Computed values

When a nanosheet of ordered Hf₀.₈Ti₀.₂Se₂ (strained +2% along both in-plane axes) is calculated with LAK, the electron affinity is 5.31 eV.
We ran DFT (PBEsol) on AsCaIMg (Pmm2) (under biaxial strain of +1.5% in the (001) plane) and found that its energy relative to the unstrained cell is 1.309 meV/atom and its mean in-plane stress, positive in tension is 0.404 GPa.
We ran MACE-MPA-0+D3(BJ) (machine-learned potential) on Ge₄NiPtRu₂ (Pm) and found that its bulk modulus is 175 GPa.
When WRuO4 (Cmmm) (-1.2% biaxial strain in the (001) plane) is calculated with PET-MAD-S 1.6 (machine-learned potential), the energy relative to the unstrained cell is 3.281 meV/atom and the mean in-plane stress, positive in tension is -3.755 GPa.
When Ga₃Hf₅ (P6₃/mcm) (+2.4% biaxial strain parallel to (0001), zero out-of-plane strain) is calculated with DFT (PBE), the calculated band gap is 0.00 eV.
When AgBC (P6₃/mmc) is calculated with SCAN (remark: doubtful: it includes the strain energy of another functional's geometry), the formation energy is 0.29 eV/atom.
We ran vdW-DF-cx on Heusler MnCo2Si (Fm-3m) and found that its magnetic moment is 1.25 μB/atom. In experiments on it, the saturation moment per atom is 1.2 μB (L21, polycrystal, bulk sample).
We ran DFT-LDA on CO2 (Fd-3m) and found that its volume is 10.3 Å³/atom. In experiments on CO2 (Pa-3), the volume is 14.82 Å³/atom (150 K, diffraction).
We ran DFT (PBE) on KLaNb₂O₆ (P4/mmm) and found that its lattice constant a is 4.072 Å, its lattice constant c is 8.046 Å, its density is 5.723 g/cm³ and its mean distance to the nearest neighbour is 2.183 Å.
When RuBiFe2O6 (R3) is calculated with HSE06 hybrid DFT (remark: doubtful), the largest spin moment on one atom is 4.099 μB.
We ran PBE+D3(BJ) on NbWMo2S8 (P3m1) (-1% biaxial strain in the (0001) plane) and found that its density of states within about 0.4 eV of the Fermi level is 0.187 states/eV per atom, its energy relative to the unstrained cell is 3.416 meV/atom and its mean in-plane stress, positive in tension is -2.920 GPa.
When ordered Hf₀.₅Zr₀.₅O₂ (Cmmm) (+3% uniaxial strain parallel to [100]) is calculated with WC, the calculated band gap is 3.48 eV.
We ran DFT (PBE) on NbP (I41md) (+3% biaxial strain in the (110) plane) and found that its lowest optical phonon at the zone centre (negative if imaginary) is 167.1 cm⁻¹.
We ran PBEsol+D3(BJ) on LiH (Fm-3m) and found that its mean electronic relative permittivity is 4.872, its long-wavelength refractive index (mean over directions) is 2.207 and its birefringence (extraordinary less ordinary index) is 0.000. As measured, it has an electronic permittivity of 3.6 (NaCl type, infrared reflectivity oscillator fit) and a refractive index of 1.9 (prism indices at 436-589 nm extrapolated to infinite wavelength).
When CNTiV (R3m) (-1% uniaxial strain parallel to [11̄00]) is calculated with PET-OMat-S (machine-learned potential), the energy relative to the unstrained cell is 1.087 meV/atom and the uniaxial stress, positive in tension is -3.786 GPa.
We ran PBE+D3(BJ) on In₂MgO₆Si (P6̄m2) and found that its formation energy is -1.98 eV/atom.